DFT results

Q: What does DFT-PBE give for the (100) surface of Si3C2Ge (I-4m2) (d_slab = 9.8 Å)?
A: The work function is 4.60 eV.

Task: estimate the DFT-PBE result for the (10-10) surface of Be2GaTi3 (P-3m1) (d_slab = 3.7 Å).
Answer: work function 3.59 eV

In the lab, the (111) surface of Al (Fm-3m) shows a work function of 4.3 eV (single crystal, (111) face).
Q: What does rSCAN give for the (111) surface of fcc Al (d_slab = 13.8 Å)?
A: The work function is 4.15 eV.

As measured, CaB6 (Pm-3m) has a work function of 2.95 eV (polycrystal, thermionic emission).
Task: estimate the rSCAN result for the (110) surface of CaB6 (Pm-3m) (d_slab = 14.7 Å).
Answer: work function 5.24 eV

Q: What does DFT-PBEsol give for the (001) surface of Ta3GeSi5 (C2) (d_slab = 6.6 Å)?
A: The work function is 4.31 eV.

Q: What does DFT-PBEsol give for the (11-20) surface of Li2Pt (P6/mmm) (d_slab = 12.5 Å)?
A: The work function is 3.59 eV.

Task: estimate the DFT-r2SCAN result for the (100) surface of Ga3NSb2 (I-4m2) (3.9 Å film).
Answer: work function 4.52 eV

Q: What does optB86b-vdW give for a neutral Sb antisite on the Te site (Sb_Te) (next to 2 Bi and 1 Sb) in a sheet of BiSbSTe2 (supercell of 20 atoms) (remark: doubtful)?
A: The work function is 5.38 eV.

Task: estimate the PBE+D3(BJ) result for a freestanding sheet of NiClI (R3m) (N = 3 layers) (remark: doubtful).
Answer: work function 4.68 eV

Q: What does optB86b-vdW give for the (0001) surface of La3Y (P63/mmc) (12.0 Å film)?
A: The work function is 3.43 eV.

Q: What does DFT-PBEsol give for the (110) surface of Ag2CoSn (F-43m) (d_slab = 6.7 Å)?
A: The work function is 4.57 eV.

Task: estimate the DFT-PBE result for the (0001) surface of hexagonal Ti3Sn (d_slab = 4.8 Å).
Answer: work function 4.23 eV